Simulation summary

TiSTe, sheet, +3% uniaxial strain along a shortest lattice vector, other dimensions held / r²SCAN / strain energy E_s: 6.560 meV per atom / uniaxial stress (tension positive): 1.858 N/m
ZnTlGaO4 (R3m) / HSE03 / calculated E_g^dir: 1.556 eV
Pb3HfZrNbO9 (P3m1) / MACE-MPA-0 (machine-learned potential) / ΔE_f: -2.48 eV atom⁻¹
MgCdHgTe3 (P3m1) / r2SCAN+rVV10 / incompressibility: 41 GPa
CoCuRu (P3m1, trigonal) / GGA-PBEsol / mean atomic volume: 11.9 Å^3/atom
W2VNb (P2/m, monoclinic) / GGA-PBEsol / density of states N(E) averaged over approximately E_F ± 0.2 eV: 0.782 states/eV per atom
Ni3Co (Cmmm, orthorhombic) / vdW-DF-cx (remark: doubtful: it includes the strain energy of another functional's geometry) / ΔE_f: 0.01 eV atom⁻¹
In3Au (P4/mmm, tetragonal) / MACE-MPA-0 (machine-learned potential) (remark: doubtful: it relaxed to a cell whose proportions differ from the given one's by over 8%) / incompressibility: 40 GPa
Ag2HgI4 (I-4), +2.4% biaxial strain in the (001) plane, other dimensions held / HSE06@PBE / calculated E_g^dir: 2.183 eV; vs observed: Ag2HgI4 (I-4): band gap = 2.45 eV (nanostructure, diffuse reflectance)
C (Fd-3m) / HSEsol / calculated electronic band gap: 5.25 eV; vs observed: band gap = 5.3 eV (diamond, 300 K)
paraelectric LiNbO3 (R-3c) / rev-vdW-DF2 / calculated electronic band gap: 2.42 eV; vs observed: LiNbO3 (R3c): optical gap = 3.79 eV
Co8IrTa2Ti (Cm, monoclinic), biaxially strained by -2% in the (001) plane / GGA-PBE / mean atomic volume: 11.9 Å^3/atom